Computed values

## Rh₂PtCu₃ (space group Amm2), +6.75% shear strain between [100] and [010]
HSE06 hybrid DFT results
theoretical band gap: 0.00 eV

## Ba2SiS4 (space group Ama2), on the lattice of Sr2SiS4
HSE06 hybrid DFT results
theoretical band gap: 4.00 eV

## Ag₃NbS₂Se₂ (space group Cmm2)
GGA-PBEsol results
theoretical band gap: 1.47 eV

## ZnGa₂S₄ (space group C2/m), on the lattice of NiGa2S4
HSE06 hybrid DFT results
theoretical band gap: 2.02 eV

## TlInS2 (space group R3m)
DFT-LDA results
theoretical band gap: 0.52 eV
measured: TlInS2 (C2/c): band gap = 2.2 eV (indirect)

## Zr₃Sb (space group Pmmn)
HSE06 hybrid DFT results
theoretical band gap: 0.00 eV

## C₄F₁₂P₂ (space group P1̄), at 0.5 GPa
HSE06+D3(BJ) results
theoretical band gap: 5.16 eV

## CrTiSi₃C₅ (space group P3m1)
BLYP+SOC results
remark: doubtful: the gap is so narrow that the bands may be crossed or inverted
theoretical band gap: 0.02 eV

## Sn₂CP₄ (space group Aea2)
HSE06 hybrid DFT results
theoretical band gap: 0.58 eV

## Sc₂SnP (space group Cmcm)
rVV10 results
theoretical band gap: 0.00 eV

## Pb₅ZnS₆ (space group P3̄m1)
LDA (VWN) results
remark: doubtful: the gap is so narrow that the bands may be crossed or inverted
theoretical band gap: 0.13 eV

## SrHOBr (space group P6₃mc)
r2SCAN meta-GGA results
theoretical band gap: 5.12 eV

## Cs₃P (space group P6/mmm)
DFT-LDA results
theoretical band gap: 0.00 eV

## LiSc2O3H (space group Immm)
mBEEF results
theoretical band gap: 2.14 eV

## In₄PN₃ (space group Cm)
HSE06 hybrid DFT results
theoretical band gap: 0.00 eV

## LiCN (space group R3m)
HSE06 hybrid DFT results
theoretical band gap: 6.59 eV

## wurtzite BN, +2.25% shear strain between [11-20] and [1-100]
DD-r²SCANH results
theoretical band gap: 7.33 eV
measured: unstrained BN (phase not stated): band gap = 6.4 eV (300 K, indirect)

## Mg₃BN₃ (space group P4/mmm), +2% uniaxial strain along [001]
HSE06 hybrid DFT results
theoretical band gap: 1.45 eV

## SrS₂ (space group C2/c), on the lattice of SrSe2
GGA-PBEsol results
theoretical band gap: 1.44 eV
measured: SrS2 (C2/c): band gap = 2.47 eV (nanostructure, diffuse reflectance)

## Sc₂GeSb₂Te₇ (space group P3̄m1), +2% biaxial strain in the (0001) plane
HSE06 hybrid DFT results
theoretical band gap: 0.80 eV

## O1-NiO₂, +3.6% shear strain between [1-100] and [0001]
DFT-LDA results
remark: doubtful: it relaxed to a cell whose proportions differ from the given one's by over 8%
theoretical band gap: 0.59 eV

## Al₅P₄As (space group Imm2), at 8 GPa
DD-r²SCANH results
theoretical band gap: 2.16 eV

## SrZnCdF₆ (space group P312)
r2SCAN meta-GGA results
theoretical band gap: 4.85 eV

## CsSrCO₃F (space group P6̄m2)
GGA-PBEsol results
theoretical band gap: 4.36 eV

## TiSiO₄ (space group I4̄m2)
M06-2X results
theoretical band gap: 9.48 eV

## Zn₃HgSe₄ (space group Cm)
HSE06 hybrid DFT results
theoretical band gap: 1.51 eV

## Li₂GaScO₄ (space group P2/m)
DD-PBE0 results
theoretical band gap: 6.59 eV

## Re₃S₅Te (space group Cm)
mBEEF results
theoretical band gap: 0.00 eV

## Y₂Se₃ (space group R3̄c)
HSE06 hybrid DFT results
theoretical band gap: 2.86 eV

## ZrSn₆ (space group Fm3̄m)
HSE06 hybrid DFT results
theoretical band gap: 0.00 eV

## V₃Ru (space group Pm3̄n), on the lattice of V3Co
HSE06 hybrid DFT results
theoretical band gap: 0.00 eV

## CuGa₂AsS₂ (space group I4̄m2)
HISS results
theoretical band gap: 1.70 eV